trigonal AsIn3P2 [P3m1, trigonal], neutral indium monovacancy (site 6 of 6), supercell of 36 atoms by PBE+D3 -> calculated widest band gap in the vicinity of the Fermi level 0.251 eV, calculated gap between the highest occupied and lowest unoccupied levels 0.000 eV
CdI2-type MgI2 [P-3m1] by r2SCANh -> calculated widest band gap in the vicinity of the Fermi level 4.787 eV, calculated gap between the highest occupied and lowest unoccupied levels 4.787 eV
orthorhombic ordered Ge0.5Si0.5O2 [Cmmm, orthorhombic], substitutional indium impurity at the silicon site, site fraction 1/4 by DFT-LDA -> calculated widest band gap in the vicinity of the Fermi level 2.195 eV, calculated gap between the highest occupied and lowest unoccupied levels 0.000 eV
In6S2Se3Te, substitutional bismuth impurity at the sulfur site in a sheet, site fraction 1/6 by r2SCAN+D3(BJ) -> calculated widest band gap in the vicinity of the Fermi level 1.477 eV, calculated gap between the highest occupied and lowest unoccupied levels 0.222 eV
trigonal Al2As3In [P3m1, trigonal], -1% biaxial strain in the (0001) plane ({111} of the parent cubic lattice) by LAK -> calculated widest band gap in the vicinity of the Fermi level 1.675 eV, calculated gap between the highest occupied and lowest unoccupied levels 1.675 eV
monoclinic ordered GaP0.2As0.8 [Cm, monoclinic], substitutional mercury impurity at the gallium site (site 3 of 5), site fraction 1/15 by DFT (PBE) -> calculated widest band gap in the vicinity of the Fermi level 0.444 eV, calculated gap between the highest occupied and lowest unoccupied levels 0.000 eV; vs expt.: undoped GaP0.2As0.8 (alloy, F-43m): band gap 1.62 eV (300 K)
monoclinic ordered Sn1.5Ge1.5N4 [Pm, monoclinic] by HSE06@PBE -> calculated widest band gap in the vicinity of the Fermi level 1.926 eV, calculated gap between the highest occupied and lowest unoccupied levels 1.926 eV
tetragonal hafnia, substitutional lanthanum impurity at the hafnium site, +0.75% biaxial strain in the (001) plane, 1/8 doping by HSE06 hybrid DFT -> calculated widest band gap in the vicinity of the Fermi level 5.793 eV, calculated gap between the highest occupied and lowest unoccupied levels 0.000 eV, total magnetic moment per cell 1 μB, largest atomic spin magnetic moment 0.137 μB; vs expt.: undoped HfO2 (monoclinic, P21/c): band gap 5.8 eV
monoclinic MgO3Zn2 [Cm, monoclinic], neutral zinc on the magnesium site (site 2 of 2), supercell of 36 atoms by HSE06 hybrid DFT -> calculated widest band gap in the vicinity of the Fermi level 3.019 eV, calculated gap between the highest occupied and lowest unoccupied levels 3.019 eV; vs expt.: MgO3Zn2 (alloy, P63mc): band gap 3.99 eV (film, optical transmission)
orthorhombic SiSe2 [Ibam], neutral Se vacancy, under +1.5% of biaxial strain in the (100) plane, 36-atom cell by PBE0@PBE -> calculated widest band gap in the vicinity of the Fermi level 3.142 eV, calculated gap between the highest occupied and lowest unoccupied levels 3.142 eV; vs expt.: undoped SiSe2 (phase not stated): band gap 2.4 eV
ordered Bi2S1.5Te1.5, 2D sheet by DFT (PBE) -> calculated widest band gap in the vicinity of the Fermi level 0.928 eV, calculated gap between the highest occupied and lowest unoccupied levels 0.928 eV
beta-indium monoselenide, neutral selenium monovacancy, supercell of 32 atoms by HSE06@PBE (remark: doubtful) -> calculated widest band gap in the vicinity of the Fermi level 0.769 eV; vs expt.: undoped InSe (P63/mmc): band gap 1.34 eV (12 K, photoluminescence)
trigonal Al3AsP2 [P3m1, trigonal], substitutional tin impurity at the phosphorus site (site 1 of 2), site fraction 1/18 by PBEsol+D3 -> calculated widest band gap in the vicinity of the Fermi level 0.661 eV, calculated gap between the highest occupied and lowest unoccupied levels 0.000 eV
rhombohedral GaInO3 [R32, rhombohedral], neutral indium monovacancy, supercell of 40 atoms by DFT (PBE) -> calculated widest band gap in the vicinity of the Fermi level 1.119 eV, calculated gap between the highest occupied and lowest unoccupied levels 0.072 eV; vs expt.: undoped GaInO3 (β-Ga2O3 type, C2/m): band gap 3.3 eV (approximate)
rhombohedral Al6As2GaP5 [R3m, rhombohedral] by PBE+D3 -> calculated widest band gap in the vicinity of the Fermi level 1.319 eV, calculated gap between the highest occupied and lowest unoccupied levels 1.319 eV
monoclinic Ge4S2SeTe [Pm, monoclinic], neutral sulfur monovacancy (site 1 of 2), supercell of 32 atoms by HSE06 hybrid DFT -> calculated widest band gap in the vicinity of the Fermi level 0.718 eV, calculated gap between the highest occupied and lowest unoccupied levels 0.718 eV
monoclinic Ge2N8Si2SnZr [Pm, monoclinic], substitutional boron impurity at the germanium site (site 1 of 2), site fraction 1/6 by HSE06+D3(BJ) (remark: doubtful: the step to a band edge, which was taken from another method's bands, may not hold here) -> calculated widest band gap in the vicinity of the Fermi level 1.762 eV, calculated gap between the highest occupied and lowest unoccupied levels 0.951 eV
monoclinic GeO6Si2 [C2, monoclinic], substitutional boron impurity at the silicon site, site fraction 1/8 by vdW-DF-C09 -> calculated widest band gap in the vicinity of the Fermi level 4.057 eV, calculated gap between the highest occupied and lowest unoccupied levels 0.087 eV
ScGa2AlO6 [Cm], neutral Sc-on-Ga antisite (site 2 of 2), 30-atom cell by DFT (PBEsol) -> calculated widest band gap in the vicinity of the Fermi level 3.540 eV, calculated gap between the highest occupied and lowest unoccupied levels 3.540 eV
gallium arsenide by DFT (PBE) -> calculated widest band gap in the vicinity of the Fermi level 0.523 eV, calculated gap between the highest occupied and lowest unoccupied levels 0.523 eV; vs expt.: band gap 1.42 eV (sphalerite, 298 K)
hexagonal silver aluminate [P63/mmc, hexagonal] by HSE06 hybrid DFT -> calculated widest band gap in the vicinity of the Fermi level 2.972 eV, calculated gap between the highest occupied and lowest unoccupied levels 2.972 eV; vs expt.: AgAlO2 (Pna21): optical gap 2.8 eV (give or take 0.1, at an unstated temperature, by diffuse reflectance, on a powder)
trigonal ordered CdS0.5Se0.5 [P3m1, trigonal], substitutional gallium impurity at the cadmium site (next to 1 S and 3 Se), with 6.25% gallium by DFT (PBEsol) -> calculated widest band gap in the vicinity of the Fermi level 0.515 eV, calculated gap between the highest occupied and lowest unoccupied levels 0.000 eV
trigonal MoSe3TeW [P3m1, trigonal], substitutional phosphorus impurity at the tellurium site, site fraction 1/4 by DFT (PBE) (remark: doubtful: the moment doesn't fit the electron count, so bands are partly filled on this k-mesh) -> calculated widest band gap in the vicinity of the Fermi level 0.617 eV, calculated gap between the highest occupied and lowest unoccupied levels 0.000 eV
hexagonal zinc oxide [P63mc, hexagonal] by DFT (PBE) -> calculated widest band gap in the vicinity of the Fermi level 0.663 eV, calculated gap between the highest occupied and lowest unoccupied levels 0.663 eV; vs expt.: ZnO (wurtzite, P63mc): band gap 3.2 eV